First-principles data

compound & space group & case & theory & remark & result & observed \\
\hline
Y3Au7Ga4 & P-1 & neutral Au vacancy (next to 6 Au, 2 Ga and 4 Y), 28-atom cell, from the pure elements & r²SCAN & doubtful: a label or description may not fit the structure that was computed & defect formation energy 0.80 eV & - \\
(10-10)-oriented intermetallic Co2NiGa3 surface & P-3m1, no. 164 & film thickness 7.0 Å & SevenNet-0 (machine-learned potential) & - & surface energy 1.40 J/m² & - \\
BiNiSrBaO6 & I-4m2, no. 119 & - & r²SCAN & - & density 7.380 g/cm³; mean distance to the nearest neighbour 2.131 Å; mean distance from Ba to its 12 nearest neighbours 2.863 Å; mean distance from Sr to its 12 nearest neighbours 2.863 Å & - \\
(100)-oriented intermetallic VCo3Ni4 surface & I4/mmm, no. 139 & film thickness 3.4 Å & PBEsol+SOC & doubtful & work function 4.75 eV & - \\
Sr3Ca15Bi2Te16 (strontium calcium bismuth telluride) & P1, no. 1 & widely separated impurity pair & GGA-PBEsol & doubtful & net spin moment of the cell 0.195 μB; largest spin moment on one atom 0.229 μB; interaction energy of the pair (negative for attraction) -0.006 eV & - \\
MnFe2Ni2 & R-3m & - & HISS & - & net moment 2.37 μB per atom & - \\
intermetallic NiAg2Cu2Ir2 & Cm, no. 8 & - & DFT-LDA & doubtful: it includes the strain energy of another functional's geometry & energy of formation 0.35 eV per atom & - \\
(001)-oriented pyrite palladium pernitride surface & - & film thickness 4.8 Å & mBEEF & - & calculated band gap 0.16 eV & - \\
LaCoC (lanthanum cobalt carbide) & P42/mmc, no. 131 & Va_Co (q = 0) center, 24-atom supercell, referenced to the pure elements & DFT-LDA & doubtful: it includes the strain energy of another functional's geometry & defect formation energy 2.51 eV & - \\
Sc4IrPt2Zn & R-3m & neutral Pt-on-Ir antisite, 32-atom cell & HSE & - & density of states within about 0.4 eV of the Fermi level 0.398 states/eV per atom & - \\
(110)-oriented HfTiCN surface & P4/mmm, no. 123 & film thickness 11.0 Å & GGA-PBEsol & - & density of states within about 0.2 eV of the Fermi level 0.257 states/eV per atom & - \\
CaAg2S2 & P-3m1 & (10-11) surface, 9.5 Å film & MS2 & - & ionization potential 4.73 eV & - \\
(10-11)-oriented intermetallic Y4Rh2Au surface & R-3m, no. 166 & film thickness 12.4 Å & r²SCAN & - & work function 2.95 eV & - \\
intermetallic Mg4Rh3Ni & R-3m, no. 166 & Ca_Mg center (next to 3 Ni and 5 Rh), 1 of 16 replaced & r²SCAN & - & lattice constant a 4.373 Å; lattice constant c 21.41 Å; mean distance from the doped site to its 8 nearest neighbours 2.756 Å; change in volume per atom 2.048 % & - \\
ordered Mg0.5Hg0.5Se & P21/m, no. 11 & Ag_Hg center, 1 of 8 replaced & HSE & - & substitution energy 0.96 eV & - \\
FeB4 & Pnnm & - & HISS & - & calculated band gap 0.00 eV & band gap = 0 eV (a metal, no gap) \\
intermetallic Ni6InSn & P4/mmm, no. 123 & - & r²SCAN & - & density of states within about 0.4 eV of the Fermi level 0.700 states/eV per atom; spin polarisation near the Fermi level -41.83 %; largest spin moment on one atom 0.305 μB & - \\
barium ruthenate (BaRuO3) & P63mc, no. 186 & - & MACE-MPA-0 (machine-learned potential) & - & volume 15.4 Å³ per atom & BaRuO3 (R-3m): volume = 13.78 Å³/atom (diffraction) \\
CrNbTaBa3O9 & P3m1, no. 156 & - & GGA-PBEsol & - & net moment 0.13 μB per atom & - \\
Pb4SnS5 (lead tin sulfide) & I4/m, no. 87 & (100) surface plane, film thickness 18.6 Å & DFT-LDA & doubtful: the cells may differ in a second way, such as a distortion that only some of them made, so their differences needn't come from the stated change & calculated band gap 0.85 eV & bulk Pb0.8Sn0.2S (alloy, Pnma): band gap = 1.22 eV (295 K, diffuse reflectance) \\
Ba4Bi2O & P21/m & neutral O vacancy, 28-atom cell, from the pure elements & GGA-PBEsol & - & defect formation energy 5.69 eV & - \\
YbFe2Ge2 & I4/mmm & - & PBEsol+SOC & 4f moments left out & density of states within about 0.2 eV of the Fermi level 0.861 states/eV per atom; largest spin moment on one atom 1.209 μB; largest orbital moment on one atom, in size 0.033 μB & - \\
K2LiInAs2 (potassium lithium indium arsenide) & Cmce, no. 64 & (110) surface plane, film thickness 9.9 Å & optPBE-vdW & - & electron affinity 3.00 eV & - \\
(11-20)-oriented intermetallic PtCuAl3 surface & P3m1, no. 156 & film thickness 6.3 Å & r²SCAN & - & density of states within about 0.2 eV of the Fermi level 0.312 states/eV per atom & - \\